DFT results

| crystal | symmetry | method | result | expt. |
|---|---|---|---|---|
| lacunar spinel GaMo4S8 | No. 216 | HSEsol | magnetization M 0.08 Bohr magnetons per atom | - |
| Mn2O3 | Pbca | vdW-DF3-opt2 | lattice constant a 9.325 Å; lattice parameter b 9.384 Å; unit-cell edge length c 9.439 Å | a = 9.408, b = 9.449, c = 9.374 Å (2 K, neutron powder diffraction, on the paper's own axes) |
| NaB3O5 | P21/c | PET-OMat (a learned potential that was trained on PBE), at its own relaxed structure and not DFT's | mean atomic volume 11.6 Å³/atom | volume = 11.12 Å³/atom (diffraction) |
| Cd2Sb2Sr | No. 164 | hybrid DFT (HSE06) | mean atomic volume 30.8 Å³/atom | volume = 30.04 Å³/atom (diffraction) |
| Ba2O8V2Zn | No. 14 | HSEsol | mean atomic volume 14.8 Å³/atom | volume = 15.12 Å³/atom (diffraction) |
| α-NiS | P63/mmc | r2SCANh | mean atomic volume 14.4 Å³/atom | volume = 13.60 Å³/atom (diffraction) |
| spinel Cr2NiO4 | No. 227 | r2SCANh | K_0 196 GPa | Cr2NiO4 (I41/amd): bulk modulus = 183 GPa (powder, 300 K, synchrotron XRD in helium-loaded diamond-anvil cell) |
| monazite LaO4P | - | hybrid DFT (HSE06) | K_0 111 GPa | bulk modulus = 99 GPa (monazite) |